Simulation summary

- Ba2MnSiN5 in Cc: r²SCAN theoretical band-gap energy 0.27 eV
- ThPtGe in P63mc: r²SCAN bulk modulus (K) 136 GPa, modulus of rigidity 48 GPa, Young's modulus E 129 GPa
- hexagonal Re3 Ru1 Zr2 in P6_3/mmc, #194: GGA-PBE bulk modulus B_0 242 GPa
- RbCo3H6 in C2/m: r²SCAN (remark: the magnetic order is undecided) total magnetic moment per atom 0.40 μB/atom
- KNi2Ge2 in I4/mmm: r2SCAN+rVV10 atomic volume 19.6 Å³/atom
- hexagonal F1 Li1 in P6_422, #181: HSE06 ΔH_f -3.00 eV/atom; vs observed: F1 Li1 (Fm-3m): formation enthalpy = -616.9 kJ/mol (298 K, NIST-JANAF thermochemical tables)
- monoclinic Ag1 O3 Te1 in P2_1/m, #11: HSE06 theoretical minimum direct energy gap 2.88 eV
- Sr2AlSbO6 in P63mc: r²SCAN atomic volume 12.6 Å³/atom
- monoclinic Fe6 Pt6 Sc1 in C2/m, #12: r²SCAN total magnetic moment per atom 1.58 μB/atom
- triclinic Ba3 Mo2 O18 P4 in P-1, #2: r2SCAN+U (remark: the magnetic order is undecided) total magnetic moment per atom 0.07 μB/atom
- tetragonal Al2 Co1 Li2 in I4/mmm, #139: GGA-PBE atomic volume 14.5 Å³/atom
- tetragonal Be1 Li1 P1 in P4/nmm, #129: r²SCAN D_calc 1.99 g/cm^3, formation energy with respect to competing phases -127 meV atom⁻¹, cohesion energy 3.59 eV/atom; vs observed: density = 1.98 g/cm³ (anti-PbFCl type)